Ti2NbCP2 (P3m1, #156)
functional: PBEsol
density: 5.365 g/cc
⟨dNN⟩: 2.323 Å
cell parameter a: 3.288 Å
c: 8.679 Å
mean distance d_avg of the 6 nearest atoms from the P site: 2.486 Å

FeAl (Pm-3m, #221), under uniaxial strain of +1% in the [001] direction
functional: PBEsol
density: 5.946 g/cc
⟨dNN⟩: 2.468 Å
shortest Al–neighbor distance in the first coordination shell: 2.468 Å
distance from Al to its farthest first-shell neighbor: 2.468 Å
⟨ε⊥⟩: -0.329 %
expt.: unstrained FeAl (Pm-3m): density 5.56 g/cm³

cubic LaTiO3 (Pm-3m, #221)
functional: PBE
density: 6.301 g/cc
⟨dNN⟩: 2.141 Å
cell parameter a: 3.955 Å
mean distance d_avg of the 6 nearest atoms from the Ti site: 1.978 Å
expt.: a = 3.92 Å (diffraction)

PtCu3 (Pm-3m, #221)
functional: PBE
density: 12.36 g/cc
⟨dNN⟩: 2.637 Å
cell parameter a: 3.729 Å
mean distance d_avg of the 12 nearest atoms from the Cu site: 2.637 Å
expt.: a = 3.68 Å (cP4)

HgInSSe (P-6m2)
functional: PBE+D3(BJ)
density: 6.494 g/cc
⟨dNN⟩: 2.701 Å
cell parameter a: 4.679 Å
c: 5.752 Å
mean distance d_avg of the 3 nearest atoms from the Hg site: 2.701 Å

ordered Mg0.5Zn1.5PbS3 (P4/mmm, #123)
functional: PBE
density: 5.257 g/cc
⟨dNN⟩: 2.532 Å
cell parameter a: 3.863 Å
c: 17.51 Å
mean distance d_avg of the 6 nearest atoms from the Zn site: 2.760 Å

CuCd (Fd-3m)
functional: PBEsol
density: 9.340 g/cc
⟨dNN⟩: 2.729 Å
cell parameter a: 6.302 Å
mean distance d_avg of the 8 nearest atoms from the Cu site: 2.729 Å

In4Al2AsSb5 (P3m1, #156)
functional: r2SCAN
density: 5.162 g/cc
⟨dNN⟩: 2.723 Å
cell parameter a: 4.476 Å
c: 22.20 Å
mean distance d_avg of the 4 nearest atoms from the As site: 2.662 Å